Ti2TaSn in Ama2, orthorhombic
functional: MACE-MPA-0 (machine-learned potential)
remark: without LO-TO splitting
highest optical phonon frequency at Γ: 262 cm-1

YScAg4 in C2/m, monoclinic, +0.5% (010) biaxial strain
functional: SevenNet-0 (machine-learned potential)
remark: without LO-TO splitting
highest optical phonon frequency at Γ: 207 cm-1

Ba2AuO2Br in R-3m, rhombohedral
functional: DFT-r2SCAN
remark: without LO-TO splitting
highest optical phonon frequency at Γ: 586 cm-1

C6N6O3 in P63/m, hexagonal, at 1 gigapascals
functional: MACE-MPA-0+D3(BJ) (machine-learned potential)
remark: doubtful: it relaxed to a cell whose proportions differ from the given one's by over 8%; without LO-TO splitting
highest optical phonon frequency at Γ: 2197 cm-1

NaCl-type gallium mononitride, (111) plane strained biaxially by -3%, remaining dimensions unchanged
functional: GFN1-xTB (tight binding)
remark: without LO-TO splitting
highest optical phonon frequency at Γ: 159 cm-1
expt.: unstrained GaN (F-43m): highest zone-centre phonon = 552 cm⁻¹

GaHBr in C2/m
functional: DFT-r2SCAN
remark: without LO-TO splitting
highest optical phonon frequency at Γ: 4392 cm-1

PtPdAl2 in Fm-3m, cubic
functional: AM05
remark: without LO-TO splitting
highest optical phonon frequency at Γ: 298 cm-1

MgAlIn2 in I-4m2, tetragonal, (001) plane strained biaxially by +3%, remaining dimensions unchanged
functional: DFT-r2SCAN
remark: without LO-TO splitting
highest optical phonon frequency at Γ: 177 cm-1

ScGa2Al2N5 in R3m, rhombohedral, -1% (0001) biaxial strain
functional: HSE12
remark: without LO-TO splitting
highest optical phonon frequency at Γ: 837 cm-1

BeZn2S3 in P3m1, trigonal
functional: SevenNet-l3i5 (machine-learned potential)
remark: without LO-TO splitting
highest optical phonon frequency at Γ: 564 cm-1

LiAgPtSn in F-43m, cubic
functional: DFT (LDA)
remark: without LO-TO splitting
highest optical phonon frequency at Γ: 336 cm-1

Ba6SeSTe4 in C2/m, monoclinic
functional: DFT-PBEsol
remark: without LO-TO splitting
highest optical phonon frequency at Γ: 168 cm-1

ordered In0.8Al0.2P in R3m, rhombohedral
functional: DFT-r2SCAN
remark: without LO-TO splitting
highest optical phonon frequency at Γ: 439 cm-1

YTaC2 in R-3m, rhombohedral
functional: DFT-PBEsol
remark: without LO-TO splitting
highest optical phonon frequency at Γ: 677 cm-1

K2NiF4-type Ca2SiO4 in I4/mmm, +1.5% shear strain between [001] and [100]
functional: DFT-PBEsol
remark: without LO-TO splitting
highest optical phonon frequency at Γ: 737 cm-1

ordered Sc0.5Al0.5N in P4/mmm, tetragonal, at 1.5 gigapascals
functional: DFT-r2SCAN
remark: without LO-TO splitting
highest optical phonon frequency at Γ: 660 cm-1

Sn3Ge8Pb in P3m1, trigonal, -2.25% (11-20) biaxial strain
functional: MACE-MPA-0 (machine-learned potential)
remark: without LO-TO splitting
highest optical phonon frequency at Γ: 240 cm-1

TiCu2Al in Fm-3m, +1.6% biaxial strain in the (001) plane, other dimensions held
functional: EAM (force field)
remark: without LO-TO splitting
highest optical phonon frequency at Γ: 233 cm-1

Be4CdTe5 in I-4m2, -1.6% uniaxial strain along [001]
functional: DFT-r2SCAN
remark: without LO-TO splitting
highest optical phonon frequency at Γ: 512 cm-1

BaSnS3 in C2/m, monoclinic
functional: DFT-HSE06
remark: without LO-TO splitting
highest optical phonon frequency at Γ: 353 cm-1

Pt3In4 in Cmmm, orthorhombic
functional: DFT-PBEsol
remark: without LO-TO splitting
highest optical phonon frequency at Γ: 185 cm-1

Sr4ZnIn in P4/mmm, +1.2% uniaxial strain along [001]
functional: DFT-PBEsol
remark: without LO-TO splitting
highest optical phonon frequency at Γ: 112 cm-1

Mg2SnGeN4 in Pmn21, orthorhombic, -1.5% axial strain in the [100] direction
functional: DFT-r2SCAN
remark: without LO-TO splitting
highest optical phonon frequency at Γ: 737 cm-1

TiZr3Mo2C3 in P3m1, trigonal
functional: MACE-MPA-0 (machine-learned potential)
remark: without LO-TO splitting
highest optical phonon frequency at Γ: 464 cm-1

Ni8N in Fm-3m
functional: DFT-PBEsol
remark: without LO-TO splitting
highest optical phonon frequency at Γ: 619 cm-1

ZrNbAs in I4/mmm, tetragonal, +1.6% (001) biaxial strain
functional: optB88-vdW
remark: without LO-TO splitting
highest optical phonon frequency at Γ: 254 cm-1

PtTe2 in P-3m1, -0.8% biaxial strain in the (0001) plane
functional: DFT-r2SCAN
remark: without LO-TO splitting
highest optical phonon frequency at Γ: 171 cm-1

BaMgCd in P-6m2, hexagonal, cell parameters taken from BaMgAg
functional: DFT-r2SCAN
remark: without LO-TO splitting
highest optical phonon frequency at Γ: 220 cm-1

TiRuFeGe in F-43m, cubic, +3% axial strain in the [001] direction
functional: DFT-r2SCAN
remark: without LO-TO splitting
highest optical phonon frequency at Γ: 275 cm-1

Ba2SrLa3Ca6 in I4mm, tetragonal, -1.5% (110) biaxial strain
functional: CHGNet 0.3.0 (machine-learned potential)
remark: without LO-TO splitting
highest optical phonon frequency at Γ: 121 cm-1

In4GaP4Sb in Imm2, orthorhombic
functional: PET-MAD-S 1.6 (machine-learned potential)
remark: without LO-TO splitting
highest optical phonon frequency at Γ: 337 cm-1

Li2SrPbBi2 in P-3m1
functional: DFT-PBEsol
remark: without LO-TO splitting
highest optical phonon frequency at Γ: 289 cm-1